Calculated properties

scheelite-type hafnium germanate, pressure: 10 GPa
functional: PBE0@PBE
computed band gap: 7.27 eV

NaLiMo2O4 (#12), biaxial ε∥ = +1.6%, (100) plane
functional: PBE
computed band gap: 0.00 eV

Sn2Ge2SeTe3 (#8), uniaxial [001] strain of -1.6%
functional: HSE06@PBE
remark: doubtful: the k-points may have missed a band edge, or a crossing of bands
computed band gap: 0.67 eV

HfTa3C4 (#12)
functional: MS2
computed band gap: 0.00 eV

AlMoRuAu (#216), pressure: 2 GPa
functional: SCAN
computed band gap: 0.00 eV

Ti2MoN3 (P-3m1)
functional: WC
computed band gap: 0.00 eV

TaP (tantalum phosphide) (#187), biaxial ε∥ = +2.4%, (0001) plane
functional: PBE
computed band gap: 0.00 eV
measured: unstrained TaP (I41md): band gap = 0 eV (metallic, no gap)

Ga2SeS (#187), pressure: 3 GPa
functional: GW (G₀W₀@PBEsol)
computed band gap: 1.71 eV

CoAuCuIn (#216), biaxial ε∥ = -3.6%, (110) plane
functional: LDA
computed band gap: 0.00 eV

AuBr (gold(I) bromide), 2D form
functional: PBE
computed band gap: 0.31 eV

MoSSe (P-6m2)
functional: GW (G₀W₀@PBE)
remark: doubtful
computed band gap: 1.02 eV
measured: MoSSe (P3m1): optical gap = 1.68 eV (film, 1 layer, photoluminescence)

WVSeTe3 (P3m1), +2.4% biaxial strain in the (0001) plane, other dimensions held
functional: optB88-vdW
computed band gap: 0.00 eV